Simulation summary

[r2SCAN] Ti7TaFe8 (Pm-3m, cubic): bulk modulus B = 147 GPa
[r2SCAN] BaMnNi3ZnGaGeAs (P4/nmm, tetragonal): bulk modulus B = 76 GPa
[r2SCAN] V5PdSb3 (P6_3/mcm, hexagonal): bulk modulus B = 88 GPa
[r2SCAN+rVV10] stannite Cu2CdSnS4 (I-42m, tetragonal): bulk modulus B = 75 GPa
[r2SCAN+U] NiIrO4 (P-42_1m, tetragonal): bulk modulus B = 194 GPa
[r2SCAN] Cr3BC (Pnma, orthorhombic): bulk modulus B = 195 GPa
[r2SCAN+rVV10] rhombohedral As: bulk modulus B = 43 GPa; vs experiment: bulk modulus 59 GPa
[r2SCAN] TiNbMn3Al (P6_3mc, hexagonal): bulk modulus B = 94 GPa
[r2SCAN+rVV10] Pd3AgAuZn4Al (P4mm): bulk modulus B = 149 GPa
[r2SCAN+U] BeAlMoO4 (Pnma, orthorhombic): bulk modulus B = 218 GPa
[LDA] VPdAu (Imm2, orthorhombic): bulk modulus B = 233 GPa
[r2SCAN] Fe7Al8 (C222_1, orthorhombic): bulk modulus B = 129 GPa
[r2SCAN+U] MnFeVO5 (Pnma, orthorhombic): bulk modulus B = 102 GPa
[r2SCAN] VCrBC (Cmcm): bulk modulus B = 308 GPa
[r2SCAN+rVV10] Cu2Mn3GaO8 (P43212): bulk modulus B = 180 GPa
[r2SCAN] Be2Sc2CO3 (P2_1, monoclinic): bulk modulus B = 143 GPa
[r2SCAN] NiTa2NbN4 (Pnnm): bulk modulus B = 308 GPa
[r2SCAN] Mn2GaGe (I4mm): bulk modulus B = 63 GPa
[r2SCAN] Na2CaMoO4 (Pmn2_1, orthorhombic): bulk modulus B = 73 GPa
[r2SCAN+rVV10] HgSnAs2 (R-3m, rhombohedral): bulk modulus B = 75 GPa
[r2SCAN] Li2NiRh5B2 (P4/mbm): bulk modulus B = 186 GPa
[r2SCAN] Ti13Ga3B20 (P-6m2, hexagonal): bulk modulus B = 212 GPa
[r2SCAN] Cr2AlC MAX phase (P63/mmc): bulk modulus B = 167 GPa; vs experiment: bulk modulus 166 GPa (compression in a diamond-anvil cell)
[PBEsol] ordered Zr0.5Ti0.5Mn2 (P6_3mc, hexagonal): bulk modulus B = 216 GPa
[r2SCAN] KBaAuTe (P4/nmm): bulk modulus B = 22 GPa
[r2SCAN] Ti3NbC4 (Cmmm, orthorhombic): bulk modulus B = 276 GPa
[r2SCAN] wurtzite AgBr (P6_3mc, hexagonal): bulk modulus B = 32 GPa; vs experiment: AgBr (Fm-3m): bulk modulus 40.7 GPa (298 K, adiabatic)
[r2SCAN+rVV10] Ni4RuTa3Te4 (P2/m, monoclinic): bulk modulus B = 61 GPa
[r2SCAN] LiTa12O12 (P4/mmm): bulk modulus B = 274 GPa
[r2SCAN+rVV10] Rb2PtCr2Se4 (Fmmm, orthorhombic): bulk modulus B = 25 GPa
[r2SCAN+rVV10] LiMgZnAlTe4 (I-4, tetragonal): bulk modulus B = 38 GPa
[r2SCAN+U] Ni3MnFeGaO8 (R3m, rhombohedral): bulk modulus B = 200 GPa